How well do first-principles methods describe Cs3Ru2Cl9 (P63/mmc)?

Volume. Calculations give 27.63 Å³/atom with r2SCAN+rVV10. In the lab it is 28.31 Å³/atom (diffraction).